* tetragonal PbGe3 (space group P-4m2): DFT (PBEsol) second-order elastic constant C33 77.75 GPa, second-order elastic constant C44 35.52 GPa, Poisson's ratio (Voigt–Reuss–Hill average) 0.276, longitudinal sound speed in the polycrystalline material 3.663 km s⁻¹, polycrystalline transverse sound velocity 2.038 km s⁻¹, Debye temperature from elastic constants 225.2 K
* orthorhombic La2Ir2Ag (space group Immm), lattice parameters set to La2Ir2Cu values: HSE03 computed Eg 0.00 eV
* monoclinic AgHTe (space group P2_1/m): DFT (r2SCAN) Hill shear modulus 11.16 GPa, Hill-averaged Young's modulus 27.68 GPa, Poisson's ratio (Voigt–Reuss–Hill average) 0.240, longitudinal sound speed in the polycrystalline material 2.321 km s⁻¹, polycrystalline transverse sound velocity 1.357 km s⁻¹, Debye temperature from elastic constants 160.9 K
* eta-AuSn4 (space group Ccce), +0.8% uniaxial strain along [001]: r2SCAN+SOC mean atomic volume 25.5 Å³ per atom; vs lab value: unstrained AuSn4 (Aea2): volume = 24.84 Å³/atom (diffraction)
* stibnite-type Bi2S3, [010], [100] shear strain component = +3.6%: TPSS computed Eg 1.53 eV; vs lab value: unstrained Bi2S3 (orthorhombic, Pnma): band gap = 1.3 eV
* cubic diamond (C): N12 one-third of the trace of the high-frequency dielectric tensor 6.494, isotropically averaged refractive index n(λ → ∞) 2.548, refractive index difference ne − no 0.000; vs lab value: electronic permittivity = 5.7 (diamond), refractive index = 2.419 (diamond, visible); C (graphite, P63/mmc): size of the birefringence = 0.5 (single crystal)
* LiYSeTe (space group P3m1): MVS average electron effective mass 0.91 m₀
* tetragonal PdAg8 (space group I4/mmm): LDA+SOC electronic density of states near the Fermi level (within about 0.2 eV) 0.267 states/eV per atom
* monoclinic Ra4Sr2Se5S (space group C2/m): DFT (r2SCAN) one-third of the trace of the high-frequency dielectric tensor 4.597, isotropically averaged refractive index n(λ → ∞) 2.144
* tetragonal Ba2Cu2CoO2S2 (space group I4/mmm), external pressure of 12 GPa: DFT (LDA) net magnetic moment μ 0.18 Bohr magnetons per atom
* Ti3S5Se (space group Cm): r2SCAN+D3(BJ) mean atomic volume 19.6 Å³ per atom
* orthorhombic Ba2Mg2Se3S (space group Pmm2): DFT (PBEsol) hole effective mass (harmonic mean over directions) 0.569 m₀, Hill shear modulus 23.47 GPa, Hill-averaged Young's modulus 60.31 GPa, ω_max(Γ) of the simulation cell 305.7 cm^-1, energy of mixing ΔE_mix (reference states: BaMgS2 and BaMgSe2, both in space group Pmmn) -8.753 meV per atom, Poisson's ratio (Voigt–Reuss–Hill average) 0.285
* monoclinic ordered Rb2Se0.5S2.5 (space group Cm): DFT (PBEsol) mean atomic volume 29.4 Å³ per atom
* RbLaSnBr6 (space group P312), +2% biaxial strain in the (11-20) plane: sX-LDA computed Eg 3.97 eV
* monoclinic KAgZnS2 (space group P2/c), lattice parameters set to KAgCdS2 values: DFT (PBEsol) one-third of the trace of the high-frequency dielectric tensor 4.795, isotropically averaged refractive index n(λ → ∞) 2.190
* trigonal Pt4S2Se5Te (space group P3m1): rVV10 second-order elastic constant C33 39.83 GPa, second-order elastic constant C44 24.61 GPa, Poisson's ratio (Voigt–Reuss–Hill average) 0.264